Computed values

* AlGaPSb in Pmm2, +2% equibiaxial strain in (010), other strain components zero: PBE0 (remark: doubtful: the step to a band edge, which was taken from another method's bands, may not hold here) computed energy gap 1.45 eV
* Ta2O5 in Cmmm, -0.5% biaxial strain in the (100) plane: DFT (r2SCAN) unit-cell edge length a 3.858 angstrom, b-axis length 12.99 angstrom, unit-cell edge length c 3.845 angstrom, D_calc 7.614 g/cm^3, average distance from each atom to its closest neighbor 1.933 angstrom, shortest O nearest-neighbour distance 1.899 angstrom; vs expt.: unstrained Ta2O5 (phase not stated): density = 8.2 g/cm³ (printed as specific gravity)
* B4Co2FeNi in Pm, +1% equibiaxial strain in (010): DFT-PBEsol (remark: doubtful) DOS within ~0.2 eV of EF 0.280 states/eV per atom
* MoS3SeTa in P3m1: LDA (VWN) DOS within ~0.2 eV of EF 0.435 states/eV per atom
* B2 HfRu: rSCAN V/N 16.7 Å³/atom; vs expt.: volume = 16.90 Å³/atom (diffraction)
* Y2CoGa8 in P4/mmm, +2% uniaxial strain along [001], other dimensions held: DFT-PBE computed energy gap 0.00 eV
* ordered AgCl0.6I0.4 in Immm, +2% equibiaxial strain in (001): GFN1-xTB (tight binding) E(ε) − E(0) 3.498 meV per atom, average of the two in-plane principal stresses (tension taken as positive) 1.133 GPa
* Cs5RbBr6 in P2/m: DFT-PBE V/N 41.5 Å³/atom